Computed values

Within AM05, CCs2O3 (P2_1/c, no. 14) is found to have an a-axis length of 6.192 angstrom, a b of 10.473 angstrom, a unit-cell edge length c of 8.199 angstrom and a lattice parameter β of 93.61 deg.
rhombohedral F3Ga was studied in DFT (LDA), where its a-axis length equals 4.818 angstrom and its unit-cell edge length c equals 12.995 angstrom. As measured, it has a = 5, c = 12.97 Å (VF3 type).
CeSn3 (Pm-3m, no. 221) was studied in vdW-DF3-opt2, where its V/N equals 26 A^3/atom. Measurements on it find a volume of 26.14 Å³/atom (diffraction).
Within DFT-PBEsol, Ir2S3 (Pbcn) is found to have a ΔEf of -0.5 eV per atom. When it is measured, the formation enthalpy is -58.4 kcal/mol (298 K).
CrF2 (P2_1/c, no. 14) was studied in r²SCAN+rVV10, where its spin magnetic moment of Cr equals 3.09 μB. As measured, it has an ordered moment of 4 μB (distorted rutile, for Cr).
AuEuSb (P6_3/mmc, no. 194) was studied in LAK, where its V/N equals 28 A^3/atom. When AuEuSb (P63/mmc) is measured, the volume is 26.70 Å³/atom (diffraction).
Within B3LYP, Au3Tm (Pmmn, no. 59) is found to have a ΔEf of -0.8 eV per atom.
Within hybrid DFT (HSE06), zincblende AlSb is found to have a V/N of 29 A^3/atom. As measured, it has a volume of 28.86 Å³/atom (diffraction).